First-principles data

With r²SCAN+rVV10, we obtain for TlBiSe2 (R-3m) a volume per atom of 30 Å³/atom. With r2SCAN, we obtain for MnFePt2 (I4/mmm) a theoretical density of 14.54 g/cc, an E_compound − E_competing phases of 24 meV/atom, a cohesive energy of 5.34 eV atom⁻¹ and a density of states at the Fermi energy of 0.38 per eV per atom. Calculations on Na2PbP4O12 (P4/nbm) with r2SCAN yield an ε∞ (r2SCAN) of 2.75. With r²SCAN+rVV10, we obtain for Cs2SrBr4 (Pbam) a volume per atom of 42 Å³/atom. Calculations on LiVO2F (Cc) with r²SCAN+rVV10 yield a volume per atom of 9 Å³/atom. With HSE06, we obtain for NaCdI3 (Fmmm) a ΔHf of -1.0 eV atom⁻¹. With r2SCAN, we obtain for NbIBr2Cl (P-1) a calculated band gap of 1.1 eV. With r2SCAN, we obtain for TcMnAs (Pnma) a theoretical density of 8.16 g/cc, a cohesive energy of 4.36 eV atom⁻¹ and a density of states at the Fermi energy of 0.372 per eV per atom. Calculations on Cr2Pu2S5 (P21/m) with r2SCAN yield a theoretical density of 6.40 g/cc, an E_compound − E_competing phases of 140 meV/atom, a cohesive energy of 4.61 eV atom⁻¹ and a density of states at the Fermi energy of 0.42 per eV per atom. With r²SCAN+rVV10, we obtain for KN3 (P2/m) a volume per atom of 16 Å³/atom. Measurements on KN3 (I4/mcm) find a volume of 16.62 Å³/atom (diffraction). With rev-vdW-DF2, we obtain for BeGa2Se4 (I-4) a theoretical density of 4.92 g/cc and an E_compound − E_competing phases of -7 meV/atom. With r2SCAN, we obtain for Ti2Co3Sn2 (R-3m) (remark: the magnetic order is undecided) a maximum on-site magnetic moment of 1.27 μB, a magnetic polarization J of 0.12 T, an unsigned degree of spin polarisation at EF of 64 % and an energy gain of the FM state over the most stable alternative spin configuration of 0.0 meV per magnetic atom. Calculations on BaSi3 (I4/mmm) with PBE yield a theoretical density of 4.16 g/cc, an E_compound − E_competing phases of 98 meV/atom, a cohesive energy of 4.08 eV atom⁻¹ and a density of states at the Fermi energy of 0.35 per eV per atom. Calculations on GdAu5Cd (I-4m2) with r2SCAN yield a total magnetic moment per atom of 1.0 Bohr magnetons per atom. Calculations on VFeH (P4/nmm) with r2SCAN yield a theoretical density of 6.40 g/cc, an E_compound − E_competing phases of 55 meV/atom, a cohesive energy of 4.04 eV atom⁻¹ and a density of states at the Fermi energy of 0.51 per eV per atom. Calculations on ordered K0.5Na0.5OsO3 (Imma) with r2SCAN yield a ΔHf of -1.4 eV atom⁻¹. With r²SCAN+rVV10, we obtain for Rb2Sc2SnSe5 (P21/m) a calculated band gap of 1.4 eV. With r²SCAN+D4, we obtain for NO2 (P21/m) a volume per atom of 13 Å³/atom. Experiment gives NO2 (P21/c) a volume of 13.54 Å³/atom (228 K, diffraction). Calculations on Li4CoO2F3 (R-3m) with HSE06 yield a calculated band gap of 4.6 eV. With PBE, we obtain for Na8LiTe (Cmcm) a theoretical density of 1.56 g/cc, an E_compound − E_competing phases of 41 meV/atom, a cohesive energy of 1.53 eV atom⁻¹ and a density of states at the Fermi energy of 0.34 per eV per atom. With G0W0@r²SCAN, we obtain for Cs2MgSiTe4 (I-42m) (start: r²SCAN) a minimum over k of Ec(k) − Ev(k) in r2SCAN-based G0W0 of 3.15 eV and a G₀W₀/r²SCAN gap difference Eg(direct) − Eg(fundamental) of 0.18 eV. Calculations on RbYSe2 (R-3m) with r²SCAN+rVV10 yield a theoretical density of 4.57 g/cc, an E_compound − E_competing phases of -173 meV/atom and a cohesive energy of 4.69 eV atom⁻¹. With PBE, we obtain for C14 ScMn2 (P63/mmc) a ΔHf of -0.1 eV atom⁻¹. With r2SCAN, we obtain for Pb5Br4F6 (I4/mmm) a ΔHf of -2.0 eV atom⁻¹.